Within PBEsol, rutile VO2 (uniaxial strain ∥ [001]: -3.6%, transverse dimensions constant) is found to have a net magnetic moment μ of 0.30 μB/atom.

Within PBEsol, hexagonal close-packed Ru is found to have a density of electronic states g(E) within roughly 0.2 eV on either side of the Fermi level of 0.791 states/eV per atom.

Within PBE+D3(BJ), trigonal GaScO3 (space group P3m1, no. 156) (with the lattice vectors of AlScO3) is found to have an ε_s of 12.5.

Within rSCAN, Au2CuSn (space group P-6m2) (remark: doubtful: it includes the strain energy of another functional's geometry) is found to have a formation energy from the elements of 0.07 eV atom⁻¹.

rhombohedral Ca2CdZn2O5 (space group R3m, no. 160) was studied in LDA, where its hole conductivity effective mass (directional harmonic mean) equals 0.904 m₀.

Within PET-OMat-S (machine-learned potential), monoclinic Ga3P2As (space group Cc, no. 9) (-2% isotropic strain within the (001) plane) is found to have an energy relative to the unstrained structure of 9.458 meV/atom and a ⟨σ_∥⟩ (tension positive) of -3.564 GPa.

Within HSE06@PBE, tetragonal KBiHf2S6 (space group P4/mmm, no. 123) is found to have a calculated E_gap of 0.94 eV.

Within PBE+D3(BJ), trigonal InGa3Se3S (space group P3m1, no. 156) is found to have a hole conductivity effective mass (directional harmonic mean) of 0.233 m₀.

Within PBEsol, monoclinic SnMgO2 (space group P21/m, no. 11) (-1% isotropic strain within the (001) plane) is found to have a lattice parameter a of 4.930 Å, a lattice parameter b of 3.481 Å, a lattice parameter c of 7.498 Å, a mass density of 4.634 g/cm^3, a mean nearest-neighbour (NN) spacing of 2.035 Å and a minimum first-shell distance around Sn of 2.134 Å.

tetragonal Ba3ZrSn2O9 (space group P4/mmm, no. 123) (+1.2% isotropic strain within the (001) plane) was studied in PBEsol, where its conduction-band effective mass equals 0.21 m₀.

orthorhombic Cd5ZnP2BiAs (space group Amm2, no. 38) ((001) biaxial strain, ε_∥ = +3%, ε_⊥ = 0) was studied in PBEsol, where its mean nearest-neighbour (NN) spacing equals 2.528 Å, its minimum first-shell distance around Cd equals 2.550 Å and its maximum first-shell bond length around cadmium equals 2.808 Å.

cubic Mo6PtAl (space group Pm-3, no. 200) (-1% [001] uniaxial strain) was studied in EAM (force field), where its energy relative to the unstrained structure equals 1.703 meV/atom and its uniaxial stress (+ tensile, − compressive) equals -3.371 GPa.

Experiment gives RuSi (P213) a band gap of 0.31 eV (activated resistivity). Within PBEsol, FeSi-type RuSi (space group P213) is found to have a calculated E_gap of 0.24 eV.

Within HSE06@PBE, Au3AsS3 (space group R3c) (on the lattice of Ag3AsS3) is found to have a calculated E_gap of 1.99 eV.

orthorhombic SrCr2P2O10 (space group Fddd, no. 70) was studied in PBE+U, where its net magnetic moment μ equals 0.27 μB/atom.

A sheet of MoTe2 (-0.5% biaxial strain in its plane) was studied in HSE06, where its calculated direct gap E_g,dir equals 1.799 eV.

CsInSn2O6 (space group P4/mmm) was studied in SevenNet-l3i5 (machine-learned potential), where its formation energy from the elements equals -1.28 eV atom⁻¹.

hexagonal AgIn (space group P-6m2, no. 187) ((0001) biaxial strain, ε_∥ = +4.5%, ε_⊥ = 0) was studied in PET-OMat-S (machine-learned potential) (remark: without LO-TO splitting), where its ω_max(Γ) equals 118 1/cm.

trigonal Ti2V3MoN6 (space group P3m1, no. 156) (at a pressure of 10 GPa) was studied in PBE, where its lattice parameter a equals 2.915 Å, its lattice parameter c equals 14.61 Å, its mass density equals 6.622 g/cm^3, its mean nearest-neighbour (NN) spacing equals 2.059 Å, its minimum first-shell distance around V equals 2.014 Å and its maximum first-shell bond length around vanadium equals 2.086 Å.

trigonal MgGe2SnTe5 (space group P3m1, no. 156) (-1.5% [0001] uniaxial strain) was studied in rev-vdW-DF2, where its lattice parameter a equals 4.281 Å, its lattice parameter c equals 16.08 Å, its mass density equals 6.027 g/cm^3, its mean nearest-neighbour (NN) spacing equals 2.935 Å, its minimum first-shell distance around Te equals 2.828 Å and its maximum first-shell bond length around tellurium equals 3.239 Å.

Within PBE, rhombohedral PbBeS2 (space group R-3m, no. 166) is found to have a density of electronic states g(E) within roughly 0.2 eV on either side of the Fermi level of 0.082 states/eV per atom.

trigonal YInAlN3 (space group P-3m1, no. 164) (P-3m1 chemical order, 0% hetero-pairs) was studied in PBE, where its mass density equals 6.248 g/cm^3, its mean nearest-neighbour (NN) spacing equals 2.263 Å, its lattice parameter a equals 3.249 Å and its lattice parameter c equals 15.86 Å.

Experiment gives AlAsO4 (P3221) a formation enthalpy of -1431.1 kJ/mol (298.15 K). AlAsO4 (space group P3221) was studied in PBE (remark: doubtful: it includes the strain energy of another functional's geometry), where its formation energy from the elements equals -1.90 eV atom⁻¹.

Within SevenNet-l3i5 (machine-learned potential), hexagonal Ge3Si (space group P63mc, no. 186) is found to have a mean atomic volume of 22.8 A^3/atom.

monoclinic Mg6SnZnSe8 (space group C2/m, no. 12) was studied in SCAN, where its conduction-band effective mass equals 0.30 m₀.

Within revPBE, HfOS (space group P213) is found to have a conduction-band effective mass of 0.92 m₀.

orthorhombic SnCdO2 (space group Cmc21, no. 36) (at a pressure of 1 GPa) was studied in rev-vdW-DF2 (remark: doubtful: the gap is so narrow that the bands may be inverted), where its conduction-band effective mass equals 0.23 m₀.

Within PBEsol, tetragonal ReMn5Pt2 (space group P4/mmm, no. 123) is found to have a density of electronic states g(E) within roughly 0.2 eV on either side of the Fermi level of 0.813 states/eV per atom, a spin polarization ratio near the Fermi energy of -5.63 % and a maximum site-projected spin moment of 3.004 Bohr magnetons.

Within vdW-DF-cx, rhombohedral Ti5Nb2C3N4 (space group R3m, no. 160) (at a pressure of 16 GPa) is found to have a density of electronic states g(E) within roughly 0.4 eV on either side of the Fermi level of 0.321 states/eV per atom.

Within MACE-MPA-0 (machine-learned potential), TaNbN2 (space group P-3m1) (+2.25% shear strain between [1-100] and [0001]) is found to have an energy relative to the unstrained structure of 2.706 meV/atom and a shear component of the stress tensor of 3.562 GPa.

Experiment gives PbTiO3 (P4mm) a volume of 12.66 Å³/atom (90 K, diffraction). Within PBE, cubic PbTiO3 is found to have a mean atomic volume of 12.5 A^3/atom.

La3Fe5GeO14 (space group P3) was studied in PBE+U, where its maximum site-projected spin moment equals 4.240 Bohr magnetons.